Calculated properties

When tetragonal Pb2ZnF6 [I4/mmm, no. 139] is calculated with r²SCAN, the formation energy is -2.56 eV per atom.

We ran r²SCAN on cubic perovskite NaTaO3 and found that its density is 6.82 g/cm³ and its energy above competing phases is 15 meV/atom. In experiments on NaTaO3 (Pnma), the density is 7.127 g/cm³ (single crystal).

When monoclinic V2MoO8 [Cm, no. 8] is calculated with r²SCAN, the formation energy is -2.30 eV per atom.

When tetragonal BaMg2Au2 [I4/mmm, no. 139] is calculated with r²SCAN, the phonon-limited resistivity at 300 K along the best direction is 12.98 μΩ cm, the ratio of the highest to the lowest resistivity by direction is 1.58, the phonon-limited resistivity at 77 K by Ziman's formula in r2SCAN is 3.03 μΩ cm, the rise of the phonon-limited resistivity with temperature at 300 K in r2SCAN is 0.35 % per K, the Drude lifetime of the electrons at 300 K in r2SCAN is 15.0 fs and the plasma energy in r2SCAN is 4.70 eV.

We ran LDA on tetragonal BaPdPtIn2 [I4mm, no. 107] and found that its formation energy is -0.63 eV per atom.

We ran r²SCAN on BeTiO3 [R-3c] and found that its bulk modulus under hydrostatic pressure is 232 GPa and its highest vibration at Γ, without the longitudinal shift is 899 cm⁻¹.

We ran r²SCAN on W2B [I4/mcm] and found that its formation energy is -0.27 eV per atom. As measured, it has a formation enthalpy of -65.3 kJ/mol (tetragonal C16 CuAl2-type, 298 K).

We ran r²SCAN on 1T-TaSe2 [P-3m1] and found that its share of sunlight that a flat surface absorbs is 55 %, its transmittance of daylight through a film 200 nm thick is 1 %, its reflectance at 633 nm is 49 %, its plasmonic quality −ε1/ε2 at 633 nm is 0.20 and its contrast of the reflectance between polarisations at 633 nm is 37 points.

When monoclinic CaPO3F [Cc, no. 9] is calculated with r²SCAN, the density is 3.20 g/cm³ and the cohesive energy is 5.52 eV/atom.

We ran a learned potential, at 300 K with vibrations, on a structure that the potential relaxed and DFT didn't on rhombohedral GdCoO3 [R-3c, no. 167] and found that its volume at 300 K with vibrations by a learned potential is 10.37 Å³ per atom.

We ran r²SCAN on hexagonal ordered Hf2Te0.5Se0.5 [P-6m2, no. 187] and found that its net magnetic moment is 0.00 μB per atom.

When RbSr(CO3)F [P-6m2] is calculated with r²SCAN, the electronic permittivity by r2SCAN is 2.31.

We ran r²SCAN on trigonal TiMoGeB2 [P3m1, no. 156] and found that its density is 6.88 g/cm³, its energy above competing phases is 100 meV/atom, its cohesive energy is 5.94 eV/atom and its states at Fermi level is 0.27 per eV per atom.

We ran r²SCAN on rhombohedral YAcSe2 [R3m, no. 160] and found that its width of the hyperbolic range of photon energy is 0.00 eV, its chroma C* is 30, its lightness L* is 65, its redness a* is 18, its yellowness b* is 24 and its least plasma energy over polarisations is 1.75 eV.

When trigonal KAsF6 [P3m1, no. 156] is calculated with HSE06, on the structure from r2SCAN+rVV10, of the electrons alone, at long wavelengths, the refractive index in HSE06 is 1.350 and the birefringence in HSE06 is 0.001.

When monoclinic B4C [Cm, no. 8] is calculated with PBEsol, the mean linear thermal expansion at 300 K in the full quasi-harmonic approximation by PBEsol is 2.2 10⁻⁶/K, the share of the other modes' expansion at 300 K that stiffening modes cancel, by PBEsol is 3 % and the thermal pressure coefficient from 300 to 1000 K by PBEsol is 3.31 MPa/K. In experiments on B4C (rhombohedral boron carbide, R-3m), the linear thermal expansion coefficient is 6 10⁻⁶/K (ceramic, 298 to 1273 K, dilatometry).